{"compound": "Ga2 Sr1", "space_group": "P6/mmm", "method": "PBE+rVV10L", "theoretical Eg [eV]": 0.00}
{"compound": "rock-salt HfC", "space_group": "Fm-3m", "system": "at p = 4 GPa", "method": "GGA-PBEsol", "theoretical Eg [eV]": 0.00}
{"compound": "layered LiCoO2", "system": "at p = 3 GPa", "method": "GW (G₀W₀@PBEsol)", "theoretical Eg [eV]": 1.89}
{"compound": "Al1 B1 N2", "space_group": "R3m", "method": "PBE0@PBE", "theoretical Eg [eV]": 5.11}
{"compound": "ordered Sc0.5Ga0.5N", "space_group": "R-3m", "method": "HSEsol", "theoretical Eg [eV]": 2.62}
{"compound": "6H-SiC", "system": "uniaxial strain ε = -1.5% along [0001]", "method": "PBE0@PBE", "theoretical Eg [eV]": 3.49, "expt.": "unstrained SiC (6H, P63mc): band gap 3.0 eV (indirect)"}
{"compound": "GaBAsSb", "space_group": "R3m", "system": "+1.6% biaxial strain in the (0001) plane", "method": "HSE06@PBE", "theoretical Eg [eV]": 1.30}
{"compound": "C", "space_group": "Fd-3m", "method": "HSE", "theoretical Eg [eV]": 5.35, "expt.": "band gap 5.47 eV (diamond, undoped)"}
{"compound": "O4 Ru1 Si1", "space_group": "I4_1md", "method": "r2SCAN+rVV10", "theoretical Eg [eV]": 0.00}
{"compound": "zinc-blende BeS", "system": "uniaxial strain ε = -0.5% along [110]", "method": "GW (G₀W₀@LDA)", "theoretical Eg [eV]": 4.58, "expt.": "unstrained BeS (F-43m): band gap 5.5 eV"}
{"compound": "C1 Mo1 Zr2", "space_group": "P6_3/mmc", "method": "GGA-PBEsol", "theoretical Eg [eV]": 0.00}
{"compound": "ordered ZnS0.5Se0.5", "space_group": "P3m1", "method": "GW (G₀W₀@PBE)", "theoretical Eg [eV]": 2.67}
{"compound": "rock-salt ZrB", "method": "GGA-PBE", "theoretical Eg [eV]": 0.00, "expt.": "band gap 0 eV (cubic, a metal, no gap)"}
{"compound": "zinc-blende GaSb", "method": "r2SCAN+D4", "theoretical Eg [eV]": 0.47, "expt.": "band gap 0.67 eV (298 K)"}
{"compound": "B2AlP2As", "space_group": "P3m1", "method": "GGA-PBEsol", "theoretical Eg [eV]": 0.00}
{"compound": "rock-salt BaSe", "system": "(001)-plane biaxial strain: -0.5%", "method": "GW (G₀W₀@PBE)", "theoretical Eg [eV]": 3.00, "expt.": "unstrained BaSe (NaCl structure, Fm-3m): band gap 3.42 eV (2 K, indirect, X-Gamma)"}
{"compound": "Pb", "space_group": "Fm-3m", "system": "at 2 GPa", "method": "GGA-PBEsol", "theoretical Eg [eV]": 0.00, "expt.": "Pb (Fm-3m) at ambient pressure: band gap 0 eV (a metal, no gap)"}
{"compound": "anatase (TiO2)", "method": "DFT-LDA", "theoretical Eg [eV]": 2.05, "expt.": "band gap 3.28 eV (anatase, commercial powder, 9 m2/g)"}
{"compound": "Sr3MgO4", "space_group": "Pm-3m", "method": "HSE06@PBE", "theoretical Eg [eV]": 3.72}
{"compound": "Au", "space_group": "Fm-3m", "system": "at 6 GPa", "method": "DFT-LDA", "theoretical Eg [eV]": 0.00, "expt.": "Au (Fm-3m) at ambient pressure: band gap 0 eV (a metal, no gap)"}
{"compound": "ordered Mg0.5Zn0.5O", "space_group": "P-4m2", "method": "SCAN", "theoretical Eg [eV]": 2.46, "expt.": "Mg0.5Zn0.5O (alloy): band gap 4.5 eV (film)"}
{"compound": "marcasite-type OsP2", "method": "PBE0", "theoretical Eg [eV]": 2.12, "expt.": "optical gap 1.2 eV (ceramic, 298 K, approximate, sintered sample, diffuse reflectance)"}
{"compound": "cooperite (PtS)", "method": "GW (G₀W₀@PBE)", "theoretical Eg [eV]": 1.09, "expt.": "optical gap 0.8 eV (298 K)"}
{"compound": "Ga1 In1 N3 Sc1", "space_group": "P3m1", "system": "(0001)-plane biaxial strain: +2.25%", "method": "HSE", "theoretical Eg [eV]": 2.55}